Calculated properties

Within DFT-PBEsol, K2GaBC2 in C2/m is found to have an E_f of 0.42 eV/atom.

Within PET-OMat-S+D3(BJ) (machine-learned potential), B1 NaF (-1.5% (111) biaxial strain) is found to have a volume per atom of 12.1 Å³ per atom. As measured, unstrained NaF (Fm-3m) has a volume of 12.44 Å³/atom (303 K, diffraction).

Within vdW-DF-cx, Heusler LuPd2Sn is found to have a calculated energy gap of 0.00 eV. In the lab, it shows a band gap of 0 eV (a metal, no gap).

Within DFT-HSE06, PbSn5Te6 in C2/m is found to have an E_f of -0.30 eV/atom.